Computed values

1. Hf2OS [P63/mmc]: WC cell volume per atom 14 Å3/atom
2. ZrRu$_{3}$Si$_{2}$ [P6/mmm]: PET-OMat-S (machine-learned potential) cell volume per atom 16 Å3/atom
3. CaCd2ZnSe4 [R3m]: MACE-MPA-0 (machine-learned potential) cell volume per atom 30 Å3/atom
4. Pb$_{3}$Bi$_{2}$Se$_{6}$ [R$\bar{3}$m]: GFN1-xTB (tight binding) cell volume per atom 26 Å3/atom
5. wurtzite magnesium sulphide [P6$_{3}$mc]: GGA-PBEsol cell volume per atom 23 Å3/atom; vs measured: MgS (Fm-3m): volume 17.61 Å³/atom (diffraction)
6. Au$_{2}$PtZn$_{4}$ [R$\bar{3}$m]: PET-MAD-S 1.6 (machine-learned potential) cell volume per atom 16 Å3/atom
7. Cs$_{2}$Na$_{2}$PoTe [Imma]: HSE cell volume per atom 42 Å3/atom
8. InGaSTe [P-3m1], -1% biaxial strain in the (0001) plane: r2SCAN+D3(BJ) cell volume per atom 28 Å3/atom
9. Ir3Ge [I4/mcm]: MS1 cell volume per atom 14 Å3/atom
10. thortveitite (scandium pyrosilicate): PET-OMAD-S (machine-learned potential) cell volume per atom 11 Å3/atom; vs measured: volume 11.47 Å³/atom (diffraction)
11. InAl$_{2}$Sb$_{3}$ [Imm2]: GGA-PBEsol cell volume per atom 31 Å3/atom
12. BaSr$_{2}$CdTe$_{4}$ [Cmmm]: SCAN cell volume per atom 37 Å3/atom
13. Pt2Si [Fm-3m]: LDA cell volume per atom 15 Å3/atom; vs measured: Pt2Si (I4/mmm): volume 15.49 Å³/atom (diffraction)
14. InGaAl2N4 [R3m], under biaxial strain of -3.6% in the (0001) plane: SCAN+rVV10 cell volume per atom 11 Å3/atom
15. AgIr7 [P4/mmm]: r²SCAN cell volume per atom 15 Å3/atom
16. InGa$_{3}$N$_{4}$ [Amm2]: PET-OMAD-S+D3(BJ) (machine-learned potential) cell volume per atom 12 Å3/atom
17. In$_{4}$Sn [C2/m]: TM cell volume per atom 25 Å3/atom
18. β-elemental tin [I4$_{1}$/amd]: PET-OMat-S (machine-learned potential) cell volume per atom 28 Å3/atom; vs measured: volume 27.05 Å³/atom (diffraction)
19. B4P2AsSb [R3m], at 12 GPa: PET-MAD-S 1.6 (machine-learned potential) cell volume per atom 13 Å3/atom
20. AgGaS$_{2}$ (AGS) [P3m1]: GGA-PBEsol cell volume per atom 18 Å3/atom; vs measured: AgGaS2 (I-42d): volume 21.30 Å³/atom (diffraction)
21. In2Ga2Sb3As [P3m1]: GGA-PBEsol cell volume per atom 30 Å3/atom
22. CF$_{5}$NS$_{2}$ [P$\bar{1}$], 2 GPa: r2SCAN+D3(BJ) cell volume per atom 13 Å3/atom; vs measured: CF5NS2 (P-1) at ambient pressure: volume 15.72 Å³/atom (diffraction)
23. Sn$_{7}$Ge$_{3}$PbSi [P3m1]: PET-MAD-S 1.6 (machine-learned potential) cell volume per atom 31 Å3/atom
24. La$_{2}$MgZnN [P4/mmm], 1.5 GPa: SevenNet-l3i5 (machine-learned potential) cell volume per atom 22 Å3/atom